| formula | space group | case | experimental value | theory | remark | highest Γ-point phonon frequency [cm^-1] |
|---|---|---|---|---|---|---|
| PbS | P21/m | at 3 GPa | PbS (Fm-3m) at ambient pressure: highest zone-centre phonon = 65 cm⁻¹ (at 300 K) | DFT (LDA) | without LO-TO splitting | 268 |
| ordered Sn0.4Si0.1Ge0.5 | R3m | at a pressure of 1 GPa | - | DFT-PBEsol | without LO-TO splitting | 362 |
| Pt3Hf5 | P-4m2 | - | - | DFT-r2SCAN | without LO-TO splitting | 231 |
| Nb3VSn2 | Amm2 | - | - | PET-OMat-S (machine-learned potential) | without LO-TO splitting | 221 |
| ZnCu2SiS2Se2 | Fmm2 | at a pressure of 6 GPa | - | DFT (LDA) | without LO-TO splitting | 498 |
| Ca4O3F2 | C2/m | - | - | PET-OMAD-S (machine-learned potential) | without LO-TO splitting | 466 |
| InZn3LaEu | P3m1 | - | - | DFT-PBEsol | without LO-TO splitting | 183 |
| SnSi7 | Amm2 | - | - | DFT-r2SCAN | without LO-TO splitting | 494 |
| ordered GaAs0.25Sb0.75 | P-4m2 | - | - | DFT-PBEsol | without LO-TO splitting | 237 |
| rock-salt SrO | Fm-3m | - | highest zone-centre phonon = 227 cm⁻¹ (infrared dielectric response) | DFT (LDA) | without LO-TO splitting | 218 |
| L12 TiAl3 | Pm-3m | +0.5% uniaxial strain along [110] | - | HSE12s | without LO-TO splitting | 357 |
| MgCo3C | Pm-3m | keeping the Co3ZnC lattice | - | DFT-HSE06 | doubtful; without LO-TO splitting | 657 |